First-principles data

When wurtzite gallium phosphide is calculated with PET-MAD-S 1.6 (machine-learned potential), the elastic modulus C$_{44}$ is 41.61 GPa.
We ran PET-OMat-S (machine-learned potential) on PtCuTe$_2$ (space group No. 123) and found that its elastic modulus C$_{44}$ is 8.92 GPa and its Poisson's ratio (Hill) is 0.404.
When SbFeO$_3$ (space group No. 160) is calculated with PET-OMat-S (machine-learned potential), the elastic modulus C$_{44}$ is 11.94 GPa, the Poisson's ratio (Hill) is 0.366, the longitudinal sound velocity v$_l$ (polycrystalline) is 4.399 km/s, the transverse sound velocity v$_t$ of the polycrystalline aggregate is 2.021 km/s and the Debye temperature from elastic constants is 282.8 K.
When In2SeS (space group P-6m2) is calculated with SevenNet-0+D3(BJ) (machine-learned potential), the elastic modulus C$_{44}$ is 7.51 GPa and the Poisson's ratio (Hill) is 0.328.
We ran Stillinger-Weber (force field) on Zn$_2$SeTe (space group No. 156) and found that its elastic modulus C$_{44}$ is 28.30 GPa, its Poisson's ratio (Hill) is 0.316, its longitudinal sound velocity v$_l$ (polycrystalline) is 4.718 km/s, its transverse sound velocity v$_t$ of the polycrystalline aggregate is 2.446 km/s and its Debye temperature from elastic constants is 276.4 K.
We ran PET-OMAD-S (machine-learned potential) on BaCl2 (space group P-62m) and found that its elastic modulus C$_{44}$ is 16.76 GPa.
When rutile nickel fluoride is calculated with CHGNet 0.3.0 (machine-learned potential) (remark: not the ground state), the elastic modulus C$_{44}$ is 20.88 GPa, the Poisson's ratio (Hill) is 0.364, the longitudinal sound velocity v$_l$ (polycrystalline) is 4.699 km/s, the transverse sound velocity v$_t$ of the polycrystalline aggregate is 2.171 km/s and the Debye temperature from elastic constants is 322.2 K. Measurements on it find a C44 of 46.5 GPa (300 K, ultrasonic pulse superposition), a Poisson's ratio of 0.331 (rutile, 300 K, Hill average from single-crystal elastic constants, ultrasonic pulse), a longitudinal speed of sound of 6.147 km/s (rutile, 300 K, isotropic Hill average from single-crystal elastic constants, ultrasonic pulse), a transverse speed of sound of 3.088 km/s (rutile, 300 K, isotropic Hill average from single-crystal elastic constants, ultrasonic pulse) and a Debye temperature of 461.9 K (rutile, 300 K, from elastic constants, from Hill average sound velocities at room temperature, ultrasonic pulse).
When Ge$_2$TeS (space group No. 123) is calculated with PET-OMat-S (machine-learned potential), the elastic modulus C$_{44}$ is 16.77 GPa, the Poisson's ratio (Hill) is 0.255, the longitudinal sound velocity v$_l$ (polycrystalline) is 4.185 km/s, the transverse sound velocity v$_t$ of the polycrystalline aggregate is 2.401 km/s and the Debye temperature from elastic constants is 275.2 K.
When CSi$_3$ (space group No. 115) is calculated with GGA-PBE, the elastic modulus C$_{44}$ is 111.1 GPa.
When B1 lanthanum monosulfide is calculated with AM05, the elastic modulus C$_{44}$ is 24.01 GPa, the Poisson's ratio (Hill) is 0.288, the longitudinal sound velocity v$_l$ (polycrystalline) is 5.009 km/s, the transverse sound velocity v$_t$ of the polycrystalline aggregate is 2.732 km/s and the Debye temperature from elastic constants is 312.4 K. Experiment gives LaS (Fm-3m) a Debye temperature of 276 K (calorimetric, low-temperature specific heat).
We ran PBE+D4 on lithium sulfide (Li$_2$S) (space group No. 225) (on the lattice of Li2Se) and found that its elastic modulus C$_{44}$ is 22.71 GPa, its Poisson's ratio (Hill) is 0.082, its longitudinal sound velocity v$_l$ (polycrystalline) is 6.195 km/s, its transverse sound velocity v$_t$ of the polycrystalline aggregate is 4.181 km/s and its Debye temperature from elastic constants is 523.7 K.
When Fe3Co2Pt (space group P-3m1) is calculated with EAM (force field), the elastic modulus C$_{44}$ is 69.03 GPa, the Poisson's ratio (Hill) is 0.343, the longitudinal sound velocity v$_l$ (polycrystalline) is 5.383 km/s, the transverse sound velocity v$_t$ of the polycrystalline aggregate is 2.633 km/s and the Debye temperature from elastic constants is 390.4 K.
We ran PET-MAD-S 1.6 (machine-learned potential) on Ga$_3$AlP$_4$ (space group No. 115) (on the lattice of Ga3AlAs4) and found that its elastic modulus C$_{44}$ is 53.23 GPa, its Poisson's ratio (Hill) is 0.156, its longitudinal sound velocity v$_l$ (polycrystalline) is 5.733 km/s, its transverse sound velocity v$_t$ of the polycrystalline aggregate is 3.659 km/s and its Debye temperature from elastic constants is 421.9 K.
We ran PET-OMat-S (machine-learned potential) on K2AuInI6 (space group P4/mmm) and found that its elastic modulus C$_{44}$ is 3.58 GPa.
We ran PET-OMat-S (machine-learned potential) on Mg4CdCoO6 (space group P-3m1) and found that its elastic modulus C$_{44}$ is 65.40 GPa.
We ran MACE-MPA-0 (machine-learned potential) on InLiSe (space group No. 123) and found that its elastic modulus C$_{44}$ is 0.74 GPa.